BeAg₂GeS₄ in I4̄2m by GGA-PBEsol => elastic Debye temperature 300.5 K
Fe₅SiAs in P4/mmm, -3% biaxial strain in the (001) plane by DFT-LDA => net moment 1.20 μB/atom
ordered Mg₀.₅Cd₀.₅Te₀.₇₅S₀.₂₅ in Pm by PET-MAD-S 1.6 (machine-learned potential) => shear modulus (Hill average) 8.99 GPa, Young's modulus (Hill average) 23.66 GPa, highest zone-centre vibration of the computed cell 319.0 cm⁻¹, energy of mixing from MgCdTe2 and MgCdS2 in the Pm structure 2.912 meV/atom, Poisson's ratio (Hill average) 0.317, longitudinal speed of sound in a polycrystal 2.827 km/s
Ag4Pt2GaGe in P-6m2, on the lattice of Mg4Pt2GaGe by GGA-PBEsol => density of states within about 0.2 eV of the Fermi level 0.429 states/eV per atom
SO₃ (sulfur trioxide) in P2₁/c by evGW@r²SCAN => calculated smallest direct gap 10.39 eV
MgZrNi₂ in Fm3̄m by r²SCAN => phonon-limited resistivity at 300 K 17.8 μΩ cm
AuBiS₂ in R3̄m by r²SCAN+D4 => lowest optical phonon at the zone centre (negative if imaginary) 40.71 cm⁻¹, mean electronic relative permittivity 8.780, long-wavelength refractive index (mean over directions) 2.963
Mg2Ge in P4/nmm by LAK => energy of formation -0.10 eV/atom; vs measured: Mg2Ge (Fm-3m): formation enthalpy -114 kJ/mol
Sc₄SnN₂Se in P6̄m2 by r²SCAN+SOC => density of states within about 0.2 eV of the Fermi level 0.349 states/eV per atom
KNaMgTe2 in I-4m2 by vdW-DF3-opt1 => lowest optical phonon at the zone centre (negative if imaginary) 50.08 cm⁻¹
r-BN in R3m, +0.75% biaxial strain in the (0001) plane by r²SCAN+rVV10 => energy relative to the unstrained cell 3.269 meV/atom, mean in-plane stress, positive in tension 8.254 GPa
MnGa₂S₂O₂ in C2 by GGA-PBEsol (remark: not the ground state) => energy of formation -1.12 eV/atom
MnP-type nickel monosilicide by GGA-PBEsol (remark: without LO-TO splitting) => top optical phonon 413 cm-1; vs measured: NiSi (Pnma): highest zone-centre phonon 398 cm⁻¹ (film, Raman scattering at room temperature)
LaIr₃Ni₂ in P6/mmm by PET-OMat-S (machine-learned potential) => volume 16.5 Å³/atom
Cd₃SnSeTe₃ in P4/mmm by PET-OMAD-S (machine-learned potential) => bulk modulus 52 GPa
KLaTi₂O₆ in Imm2 by GGA-PBEsol => volume 11.7 Å³/atom
BaPdSnSi₂ in I4mm by GGA-PBEsol => density of states within about 0.2 eV of the Fermi level 0.354 states/eV per atom, shear modulus (Hill average) 41.15 GPa, Young's modulus (Hill average) 105.5 GPa, elastic constant C11 132.4 GPa, elastic constant C12 56.09 GPa, elastic constant C13 55.74 GPa
MoRh2Cu in I4/mmm by MACE-MPA-0 (machine-learned potential) => volume 13.9 Å³/atom
Co₃NiAl₄ in Im3̄m by HSEsol => density of states within about 0.2 eV of the Fermi level 0.272 states/eV per atom, spin polarisation near the Fermi level -17.32 %, largest spin moment on one atom 1.169 μB
Mg₂NaInSe₄ in Cm by WC => volume 28.0 Å³/atom
alpha′-Ag₃In in Pm3̄m, +1% uniaxial strain along [111], other dimensions held by HISS => calculated band gap 0.00 eV
Sc4Se3STe2 in C2, +2% biaxial strain in the (010) plane by HSE => calculated smallest direct gap 1.793 eV, energy relative to the unstrained cell 7.929 meV/atom, mean in-plane stress, positive in tension 2.333 GPa
MnCo₂Pb₃ in Cmmm, on the lattice of MnCo2Sn3 by r²SCAN+rVV10 => density of states within about 0.2 eV of the Fermi level 0.581 states/eV per atom, spin polarisation near the Fermi level -23.74 %, largest spin moment on one atom 3.536 μB
LiZnSBr in P3m1 by r²SCAN => volume 21.7 Å³/atom